First-principles data

With MEAM (force field), we obtain for tetragonal CoNi<sub>3</sub> (I4/mmm) a lowest zone-center optical phonon frequency (negative if imaginary) of 221.3 1/cm.

Calculations on a (110) film of Ca (about 10 Å thick, with Ba for the outermost Ca) with DFT-PBEsol yield a mean NN distance of 3.798 Å, an out-of-plane distance between the outermost atoms of 8.317 Å and a minimum distance d<sub>min</sub> from a substitution site to any atom in the rest of the slab of 4.041 Å.

Calculations on monoclinic Sn<sub>2</sub>Si<sub>4</sub>C<sub>5</sub>Ge (Cm) with DFT-PBE yield a mean density of states in a window of roughly ±0.4 eV centred on E<sub>F</sub> of 0.107 states/eV per atom.

Calculations on rhombohedral ScCdInO<sub>4</sub> (R3m) with DFT-PBE yield a compression modulus of 132 GPa.

Calculations on neutral S on the Mo site in a sheet of molybdenum disulfide (MoS<sub>2</sub>) (supercell size: 36 atoms) with DFT-PBEsol yield an electron affinity of 5.10 eV.

Calculations on a nanosheet of trigonal InGaSe<sub>2</sub> (P-3m1) (3 ML) with HSE06@PBE (remark: doubtful) yield an electron affinity of 4.42 eV.

Calculations on the (11-20) surface of rhombohedral silicon carbide (SiC) (R3m) (7.7 Å thick) with DFT (LDA) yield a work function Φ of 5.09 eV. Experiment gives SiC (hexagonal, P63mc) a work function of 4.4 eV (300 K).

With HSE06@PBE, we obtain for a nanosheet of lead selenide (PbSe) a calculated band gap of 1.63 eV.

Calculations on Te-site Bi in monoclinic Pt<sub>2</sub>S<sub>2</sub>SeTe (Pm) (1/8 substitution) with r²SCAN+D3(BJ)-ATM (remark: doubtful: it includes the strain energy of another functional's geometry) yield an energy of substitution of -0.08 eV.

With DFT-PBEsol, we obtain for the (001) surface of HfZrO4 (P21/c) (5.4 Å film) an ionization potential of 6.87 eV.

Calculations on a nanosheet of Si<sub>3</sub>H (Br substitution at the outermost H sites) with hybrid DFT (HSE06) yield a calculated band gap of 1.57 eV.

Calculations on rhombohedral ScRu (R-3m) with DFT-PBEsol yield a calculated band gap of 0.00 eV.

With rev-vdW-DF2, we obtain for a neutral vacant Se site (site 2 of 3) in trigonal ZrPtSe<sub>3</sub>Te (P3m1) (24-site supercell, all Δμ = 0 relative to the elemental phases) a ΔE<sub>f</sub> of 1.87 eV.

With DFT (r2SCAN), we obtain for the (11-20) surface of rhombohedral Li<sub>2</sub>NbBiO<sub>6</sub> (R-3) (10.5 Å thick) an ionization potential of 7.45 eV.

With hybrid DFT (HSE06), we obtain for Ge at a substitutional site in a sheet of phosphorus (P) (1/32 substitution) a calculated energy gap between occupied and unoccupied states of 1.294 eV, a total spin moment per cell of 1 Bohr magnetons and a highest spin moment of any atom of 0.248 Bohr magnetons.

Calculations on monoclinic mercurous sulfate (Hg<sub>2</sub>SO<sub>4</sub>) (P2/c) with DFT-PBEsol yield a m<sub>e</sub>* of 0.36 m_0.

With r²SCAN+rVV10, we obtain for the (11-20) surface of PtNi2CuAl6 (P3m1) (8.2 Å film) a mean density of states in a window of roughly ±0.2 eV centred on E<sub>F</sub> of 0.365 states/eV per atom.

Calculations on a sheet of WMoS2Te2 (Cm) (1 layer) with PBE+D3(BJ) yield a cleavage energy E<sub>cl</sub> of 0.67 J m⁻².

With DFT (LDA), we obtain for Si-site Sb in monoclinic Ti<sub>2</sub>SiGe (C2/m) (1/7 substitution) a mean density of states in a window of roughly ±0.4 eV centred on E<sub>F</sub> of 0.684 states/eV per atom.

Calculations on CuAu-type NaBi with DFT-PBE yield a mean density of states in a window of roughly ±0.4 eV centred on E<sub>F</sub> of 0.393 states/eV per atom.

Calculations on the (110) surface of rock-salt strontium telluride (14.0 Å thick) with DFT-PBE yield an electron affinity of 2.16 eV. In experiments on SrTe (Fm-3m), the electron affinity is 2.4 eV (temperature dependence of conductivity and thermionic emission).

Calculations on the (110) surface of TaVRu2 (P4/mmm) (4.1 Å film) with DFT (r2SCAN) yield a mean density of states in a window of roughly ±0.2 eV centred on E<sub>F</sub> of 1.192 states/eV per atom.

Calculations on the (11-20) surface of trigonal InGaAlAs<sub>3</sub> (P3m1) (4.2 Å thick) with DFT-PBEsol yield an electron affinity of 3.53 eV.

Calculations on tetragonal tin monoxide with PBE+D3(BJ) yield a heat of formation of -1.35 eV/atom. Experiment gives it a formation enthalpy of -286 kJ/mol (tetragonal).

Calculations on W4Ta3Mo (Pm) with DFT-PBE yield a mean density of states in a window of roughly ±0.4 eV centred on E<sub>F</sub> of 0.804 states/eV per atom and a WMo–WTa mixing energy (Ama2 endmembers as reference) of 4.878 meV per atom.

With DFT-PBEsol, we obtain for Se-site Sb in tetragonal In<sub>2</sub>Fe<sub>2</sub>CSe (P4mm) (1/4 substitution) a unit-cell parameter a of 3.582 Å, a unit-cell edge length c of 8.180 Å, an average distance from the impurity site to the 4 nearest atoms of 2.556 Å and a relative change in volume per atom of 1.070 %.

With rev-vdW-DF2, we obtain for Re-site Mo in hexagonal ReRu<sub>3</sub> (P6<sub>3</sub>/mmc) (1/6 substitution) (remark: doubtful: it includes the strain energy of another functional's geometry) an energy of substitution of 0.04 eV.

With DFT-PBEsol, we obtain for the (010) surface of monoclinic Ga<sub>5</sub>AsSb<sub>4</sub> (Cm) (6.4 Å thick) a mean NN distance of 2.569 Å, a film thickness measured between the outermost atomic centers of 4.891 Å and a minimum interatomic distance of 2.439 Å.

With DFT-PBE, we obtain for the (110) surface of xenotime-type scandium arsenate (4.8 Å thick) an electron affinity of 4.69 eV.

Calculations on the (010) surface of monoclinic In<sub>2</sub>Ga<sub>2</sub>PAs<sub>3</sub> (Cm) (6.2 Å thick) with DFT-PBEsol yield a surface energy of 0.62 J m⁻².

With PET-OMAD-S (machine-learned potential), we obtain for a neutral vacant Pt site in 1T-platinum ditelluride (27-atom host supercell, Te-rich regime) a ΔE<sub>f</sub> of 0.75 eV.

Calculations on the (110) surface of rock-salt sodium chloride (14.1 Å thick) with PBE0@PBE yield a calculated minimum direct band gap of 6.355 eV. When bulk NaCl (rock-salt, Fm-3m) is measured, the band gap is 8.5 eV (approximate).